Calculated properties

## monoclinic Cd7Mg8AgTe16 (space group Pm)
r2SCAN results
ΔH_f: -0.76 eV per atom

## monoclinic Nb7Ba8K8AsS32 (space group Pm)
HSEsol results
crystallographic density D_x: 3.35 g cm⁻³

## monoclinic InAsSe3 (space group P21/m)
r²SCAN+rVV10 results
ΔH_f: -0.41 eV per atom

## orthorhombic AlLiNaRbAs2 (space group Pbcm)
HSE06+D3 results
calculated lowest direct bandgap: 2.39 eV
calculated electronic band gap E_g with SOC included: 2.27 eV
crystallographic density D_x: 3.70 g cm⁻³
energy above the lowest-energy combination of other phases: 17 meV per atom

## trigonal Sn2CuNi(02-21) surface (space group P-3m1), without spin polarization
r2SCAN results
vacuum work function: 4.38 eV

## BaLa2O4 (space group Cmcm)
r2SCAN results
atomic volume: 18.4 Å3/atom

## monoclinic Sc2GdRb3O6 (space group C2/m)
HSE06 results
atomic volume: 15.6 Å3/atom

## monoclinic Sc3TeS(1 0 1) surface (space group P21/m)
r2SCAN results
surface energy per unit area: 0.86 J/m2

## orthorhombic Sn4Ba4Cs (space group Pmmn)
r²SCAN+rVV10 results
atomic volume: 45.4 Å3/atom

## trigonal In7TlN8 (space group P3m1)
r²SCAN+rVV10 results
crystallographic density D_x: 7.41 g cm⁻³
energy above the lowest-energy combination of other phases: 106 meV per atom
E_coh per atom: 3.73 eV per atom

## cubic Pt4TbBa (space group F-43m)
r2SCAN results
crystallographic density D_x: 15.00 g cm⁻³
energy above the lowest-energy combination of other phases: 124 meV per atom
DOS(E_F): 0.72 per eV per atom

## rhombohedral TaMnO3 (space group R-3)
r2SCAN results
shear modulus μ: 44 GPa
Young's modulus (Y): 121 GPa

## tetragonal Ni2Bi4LaO4 (space group I4/mmm)
r²SCAN+rVV10 results
remark: the magnetic order is undecided
net spin moment: 0.16 Bohr magnetons per atom

## rhombohedral AgNaF2 (space group R-3m)
r²SCAN+rVV10 results
shear modulus μ: 13 GPa
Young's modulus (Y): 37 GPa

## hexagonal Be12GeSi8B3C9N3 (space group P63cm)
HSE06 results
calculated E_gap: 2.15 eV

## tetragonal Ni4MgAs2(1 1 1) surface (space group P42/mnm), without spin polarization
r2SCAN results
vacuum work function: 4.64 eV

## triclinic cupric chromate(1 0 0) surface (space group P-1)
r²SCAN+U+rVV10 results
ionisation energy: 7.60 eV

## monoclinic V3O (space group C2/m)
PBEsol results
shear modulus μ: 113 GPa
Young's modulus (Y): 293 GPa

## monoclinic GaCuTeSe(2 0 -1) surface (space group Cc)
r²SCAN+rVV10 results
surface energy per unit area: 0.52 J/m2

## orthorhombic RhNiMg2As2(1 2 0) surface (space group Pmn21), without spin polarization
r2SCAN results
surface energy per unit area: 0.85 J/m2

## monoclinic W2ScCuO8 (space group C2/c)
r2SCAN results
net spin moment: 0.00 Bohr magnetons per atom

## tetragonal Al2MgGeSb4 (space group I-42m)
G0W0 with spin-orbit coupling results
calculated E_gap: 1.08 eV

## rhombohedral YLuO3 (space group R-3)
HSE06 results
n-type Fermi surface complexity factor N_v*K* from HSE06: 1
smallest principal electron effective mass (HSE06): 0.41 m0
HSE06 electron effective mass along the heaviest direction: 0.49 m0
smallest HSE06 direct gap between the first and second conduction bands near the band edge: 1.54 eV
assured N_v*K* for electrons (HSE06): 1
assured DOS mass m_d* for electrons from HSE06: 0.45 m0

## hexagonal zirconium monotelluride (space group P-6m2)
r2SCAN results
shear modulus μ: 58 GPa
Young's modulus (Y): 147 GPa

## hexagonal lithium borocarbide (space group P63/mmc)
r²SCAN+rVV10 results
net spin moment: 0.00 Bohr magnetons per atom

## hexagonal rubidium tantalate (space group P63/mmc)
r2SCAN results
atomic volume: 14.8 Å3/atom
measured: RbTaO3 (C2/m): volume = 16.53 Å³/atom (diffraction)

## tetragonal Ba3Ge4Te (space group I4/mcm)
r²SCAN+rVV10 results
ΔH_f: -0.98 eV per atom

## Y2Pd (space group I4/mmm), (001) surface
r2SCAN results
surface energy per unit area: 0.91 J/m2

## cubic CdPtZr6 (space group F4132)
r2SCAN results
net spin moment: 0.00 Bohr magnetons per atom

## orthorhombic potassium metatitanate (space group Cmcm)
r2SCAN results
energy gain on self-trapping of an excess electron: 0.59 eV
depth of the electron polaron state below the conduction band minimum: 1.57 eV
energy level below the CBM of an electron self-trapped on Ti: 1.57 eV

## orthorhombic Ga3ZnHgAs3Se2 (space group Pmn21)
r²SCAN+rVV10 results
ionisation energy of a hydrogen-like donor: 3.8 meV
effective donor Bohr radius a_D: 135.4 angstrom
static relative permittivity ε_r screening a point charge: 14.1

## W2Al (space group P4/nmm)
r2SCAN results
atomic volume: 15.5 Å3/atom